Calculations on IrTe6Br3 [R-3c, No. 167] (ε_[0001] = +1.5%, uniaxial) with rev-vdW-DF2 yield a mean electron mass of 0.30 electron masses.

Calculations on AgC4N3 [Ima2, No. 46] (at 4 GPa) with r²SCAN+D3(BJ) (remark: doubtful) yield a hole mass (harmonic mean over directions) of 2.200 m_e.

Calculations on TaTiSi4 [P2/c, No. 13] ((100) plane strained biaxially by -1.5%) with HSE06 yield a volume of 13.8 Å³ per atom.

Calculations on Ti3SbTe6 [R-3, No. 148] with PET-OMat-S (machine-learned potential) yield a volume of 29.4 Å³ per atom.

With HSEsol, we obtain for SrCuIn3 [I4mm] a lowest optical phonon at the zone centre (negative if imaginary) of 67.46 cm⁻¹.

Calculations on ZnAl2O4 spinel with PBEsol (remark: doubtful) yield a hole mass (harmonic mean over directions) of 0.872 m_e.

Calculations on Ga6As3P2Sb [Cm, No. 8] (ε_[001] = +3%, uniaxial) with LDA (remark: doubtful) yield a refractive index at 589 nm of 4.284 and an extinction coefficient at 589 nm of 1.683.

With LDA, we obtain for SrCdW2O8 [I-4, No. 82] (remark: doubtful: it includes the strain energy of another functional's geometry) an energy of formation of -2.49 eV per atom.

With HSE06, we obtain for ZrAgGa [P63/mmc, No. 194] an elastic constant C33 of 123.6 GPa, an elastic constant C44 of 52.53 GPa, a Poisson's ratio (Hill average) of 0.302, a longitudinal speed of sound in a polycrystal of 4.750 km/s, a transverse speed of sound in a polycrystal of 2.529 km/s and an elastic Debye temperature of 318.8 K.

With RS-DDH, we obtain for AlAsSiS [P3m1, No. 156] ((0001) plane strained biaxially by +1%) an onset of strong absorption (10 per μm) of 3.161 eV, a reflectance at 589 nm of 24.16 %, a refractive index at 589 nm of 2.933, an extinction coefficient at 589 nm of 0.000, a refractive index at 193 nm of 2.271 and an extinction coefficient at 193 nm of 1.942.

Calculations on Cs2TlInCl6 [P4/mmm, No. 123] with r2SCAN yield a density of states within about 0.2 eV of the Fermi level of 0.140 states/eV per atom.

Calculations on SnSeO [P31, No. 144] (+1% biaxial strain in (0001), no Poisson relaxation) with LDA yield a mean electron mass of 0.28 electron masses.

Calculations on ordered Mg0.5Hg0.5GeP2 [I-4, No. 82] with LAK yield a median energy of the optical transitions of 4.459 eV.

Calculations on Ca2ScPt7P3 [I-4m2] with r2SCAN yield a density of states within about 0.4 eV of the Fermi level of 0.287 states/eV per atom.

With r2SCAN, we obtain for La4BiAs2Te [P2/m] a lattice constant a of 7.770 Å, a lattice constant b of 4.489 Å, a lattice constant c of 7.877 Å, a density of 6.668 g/cm³ and a mean distance to the nearest neighbour of 3.139 Å.

Calculations on NaBaZnSb [F-43m, No. 216] (in the unit cell of NaBaHgSb) with HSE06 yield a calculated band gap of 1.07 eV.

With r²SCAN+rVV10, we obtain for MnC18N5H16O4 [P-1, No. 2] (remark: doubtful) a hole mass (harmonic mean over directions) of 1.396 m_e.

Calculations on Zr3ReAl3Si2 [P-62m, No. 189] (ε_[0001] = +1%, uniaxial) with vdW-DF3-opt2 yield a calculated band gap of 0.00 eV.

With PBEsol, we obtain for Cd3Zn5Te8 [R3m] (at 6 GPa) a volume of 27.3 Å³ per atom.

Calculations on ordered Sn0.75Si0.75Ge0.5C [P3m1, No. 156] (at 4 GPa) with HSE06 yield a density of states within about 0.4 eV of the Fermi level of 0.117 states/eV per atom.

Calculations on C4H12Br6O4Ta2 [P-1, No. 2] with vdW-DF-C09 yield a calculated band gap of 2.45 eV.

With rev-vdW-DF2, we obtain for Bi2Se [P-3m1, No. 164] ([11-20], [1-100] shear strain component = +0.75%) an energy relative to the unstrained cell of 0.148 meV/atom and a shear stress of 0.199 GPa.

Calculations on GaBPAs [Pmm2, No. 25] with rSCAN yield a calculated band gap of 0.51 eV.

Calculations on MoSSe [Cm] with r²SCAN+D3(BJ) yield a lattice constant a of 12.80 Å, a lattice constant b of 3.239 Å, a lattice constant c of 5.595 Å, a density of 5.971 g/cm³, a mean distance to the nearest neighbour of 2.439 Å and a β of the conventional cell of 97.07 °.

With PBEsol, we obtain for PdP2 [Pa-3, No. 205] a volume of 15.4 Å³ per atom.

With PBEsol, we obtain for CuMoO4 [C2/c, No. 15] (remark: doubtful: two programs disagree under PBEsol) a density of states within about 0.4 eV of the Fermi level of 0.210 states/eV per atom.

With HSE06+D3, we obtain for HCl [Pnma] (at 6 GPa) a volume of 13.8 Å³ per atom. Measurements on HCl (Cmc21) at ambient pressure find a volume of 19.77 Å³/atom (diffraction).

Calculations on VMoF6 [P4/mmm] (P4/mmm order with 67% unlike pairs) with HSE06 yield a net moment of 0.62 μB per atom.

Calculations on ordered Ga0.6Al0.4P0.8Sb0.2 [Imm2, No. 44] (+4.5% biaxial strain in (001), no Poisson relaxation) with evGW0@PBEsol yield a calculated band gap of 1.36 eV.

With HSE06, we obtain for Ca3OTe2 [P-3m1] a mean electron mass of 0.39 electron masses.

With GW (G0W0@r²SCAN), we obtain for PbMg2ZnSe4 [Pm, No. 6] (in the unit cell of PbCd2ZnSe4) a calculated band gap of 2.05 eV.

Calculations on Sn6Ge5Pb [P3m1, No. 156] with MS0 yield a density of states within about 0.4 eV of the Fermi level of 0.197 states/eV per atom.